Calculations on LiCl·6H2O (I-4) with r2SCAN+D3 yield an atomic volume of 7 Å^3/atom.
Calculations on IrS2 (Pnnm) with r2SCAN meta-GGA yield an atomic volume of 17 Å^3/atom. Experimentally, IrS2 (Pnma) has a volume of 16.54 Å³/atom (diffraction).
Calculations on IrBr2F4 (C2/m) with r2SCAN meta-GGA yield an atomic volume of 18 Å^3/atom.
Calculations on LiGdBi (Pnma) with r2SCAN+rVV10 yield an atomic volume of 25 Å^3/atom.
Calculations on MnTaO3F (Cc) with r2SCAN+U yield an atomic volume of 12 Å^3/atom.
Calculations on Mg2ZnP2 (Cmc21) with r2SCAN meta-GGA yield an atomic volume of 18 Å^3/atom.
Calculations on Ca2P2Se6 (R-3) with r2SCAN+rVV10 yield an atomic volume of 27 Å^3/atom. Experimentally, Ca2P2Se6 (P21/c) has a volume of 24.90 Å³/atom (diffraction).
With r2SCAN meta-GGA, we obtain for LiAuF6 (P-31c) an atomic volume of 12 Å^3/atom.
With HSEsol, we obtain for PdTeCl (Pmmn) an atomic volume of 27 Å^3/atom.
With r2SCAN meta-GGA, we obtain for Li2UO4 (Pbam) an atomic volume of 12 Å^3/atom. As measured, Li2UO4 (Pnma) has a volume of 11.73 Å³/atom (diffraction).
With r2SCAN+D4, we obtain for SbF3 (P4/mbm) an atomic volume of 22 Å^3/atom. Experimentally, SbF3 (Ama2) has a volume of 16.76 Å³/atom (diffraction).
With DFT (PBEsol), we obtain for SrZrAsH (P4/nmm) an atomic volume of 20 Å^3/atom.
With r2SCAN+D3, we obtain for RhTeI (C2/m) an atomic volume of 28 Å^3/atom.
With r2SCAN+rVV10, we obtain for LaN (Fm-3m) an atomic volume of 19 Å^3/atom.
With r2SCAN meta-GGA, we obtain for BaLaCuO2(BO3) (P4bm) an atomic volume of 13 Å^3/atom. As measured, it has a volume of 12.96 Å³/atom (diffraction).
With DFT (PBE), we obtain for V5MoSi2 (P-4m2) an atomic volume of 13 Å^3/atom.